Crystal; Symmetry; System; experiment; Method; Remark; Result
AgBS2; P21; -; -; DFT (PBEsol); -; conduction-band effective mass 1.46 m_e
ScTiIr; P31m; -; -; DFT-LDA; -; electronic DOS in a window of about ±0.4 eV centered on the Fermi energy 1.051 states/eV per atom
Ba2AuTe2F2; P-4m2; neutral F vacancy (site 2 of 2), 28-atom cell, from the pure elements; -; HSE06 hybrid DFT; doubtful: it includes the strain energy of another functional's geometry; energy of formation 4.51 eV
Co₂Pt₃Cu; P4/mmm; -; -; HSE06 hybrid DFT; -; "electronic DOS in a window of about ±0.2 eV centered on the Fermi energy 0.407 states/eV per atom; near-E_F spin polarization -40.79 %; maximum atom-resolved spin moment 2.438 Bohr magnetons"
ScHfCoZn; P4mm; (110) surface, t_film = 4.5 Å; -; HSE06 hybrid DFT; -; "electronic DOS in a window of about ±0.2 eV centered on the Fermi energy 0.388 states/eV per atom; maximum atom-resolved spin moment 1.621 Bohr magnetons"
PbSnO3; R3c; -; PbSnO3 (Fd-3m): volume 15.39 Å³/atom (diffraction); MACE-MPA-0 (machine-learned potential); -; V/N 14.2 A^3/atom
In₂GaP₃; Pmn2₁; neutral antisite Ga on the P sublattice (next to 4 In), supercell size: 24 atoms; -; DFT (PBEsol); -; calculated energy gap between occupied and unoccupied states 0.000 eV
Ta2Pt4Ni3; C2/m; (001) surface, 22.6 Å film; -; r2SCAN meta-GGA; -; workfunction 4.79 eV
TiMoReS₆; Cm; 2D sheet, 2 ML; -; r2SCAN+D3(BJ); -; "average nearest-neighbor distance 2.386 Å; thickness t measured between outermost atomic centres 9.127 Å; average interlayer distance d 6.061 Å"
Sc5GeSe5; C2/m; (100) surface, 17.1 Å film; -; r2SCAN+SOC; -; workfunction 3.72 eV
RbZn₂BO₃Br₂; R32; neutral missing B atom, supercell size: 36 atoms, reference: pure elements; -; PET-OMat-S (machine-learned potential); -; energy of formation 10.85 eV
LaYNb2O8; I-4; -; -; optB88-vdW; doubtful: the cell and its end members may not have kept one structure; mixing energy relative to LaNbO₄ and YNbO₄ in the I41/a structure 12.11 meV atom⁻¹
Nb₂CrRu; P4/mmm; -; -; mBEEF; doubtful: it includes the strain energy of another functional's geometry; E_form -0.18 eV/atom
Ti₂ZnN MAX phase; -; Hf-for-Ti substitution, on 1 of 16 sublattice sites; -; r2SCAN+SOC; -; electronic DOS in a window of about ±0.4 eV centered on the Fermi energy 0.483 states/eV per atom
MgPbSSe; P-6m2; neutral antisite Pb on the Se sublattice, supercell size: 32 atoms; -; rSCAN; doubtful; "total magnetization of the cell 0.131 Bohr magnetons; maximum atom-resolved spin moment 0.033 Bohr magnetons"
Co₇NiSiGe₃; Pm; Al-for-Ge substitution (site 3 of 3), on 1 of 6 sublattice sites; -; DFT (PBEsol); -; "cell length a 4.899 Å; b lattice parameter 3.749 Å; c lattice constant 7.116 Å; average distance from the dopant site to its 10 nearest neighbors 2.441 Å; per-atom volume change ΔV/V_0 -0.253 %"
Mg2OS; Pmmn; neutral Mg interstitial, 32-atom cell, from the pure elements; -; AM05; doubtful: it includes the strain energy of another functional's geometry; energy of formation 5.65 eV
CuBSSe; I2₁2₁2₁; Al-for-B substitution, on 1 of 10 sublattice sites; -; DFT-LDA; doubtful: it includes the strain energy of another functional's geometry; substitution energy E_sub -1.40 eV
TiRh₂Si; I4/mmm; neutral antisite Rh on the Ti sublattice, supercell size: 32 atoms; -; HSE06 hybrid DFT; -; electronic DOS in a window of about ±0.4 eV centered on the Fermi energy 0.263 states/eV per atom
Pd4Te; P-421c; -; -; HSE06 hybrid DFT; -; calculated band gap 0.00 eV
Li₂CaI₄; C2/m; -; -; DFT (PBEsol); -; E_form -1.55 eV/atom
Ag₅Cu₃; Pmm2; Au-for-Cu substitution (site 2 of 2), on 1 of 12 sublattice sites; -; r2SCAN meta-GGA; -; electronic DOS in a window of about ±0.4 eV centered on the Fermi energy 0.268 states/eV per atom
Fe₃CoPd₂Ni₆; Pm; Mn-for-Fe substitution (next to 9 Ni and 3 Pd), on 1 of 6 sublattice sites; -; EV93; -; "electronic DOS in a window of about ±0.4 eV centered on the Fermi energy 0.712 states/eV per atom; near-E_F spin polarization -54.79 %; total magnetization of the cell 30.59 Bohr magnetons; maximum atom-resolved spin moment 3.531 Bohr magnetons"
MgRuO4; Pnc2; neutral Ru-on-Mg antisite, 24-atom cell; -; PBEsol+DMFT; -; "max. long-lived d moment (PM state) 0.941 Bohr magnetons; maximum equal-time d-shell moment 1.900 Bohr magnetons"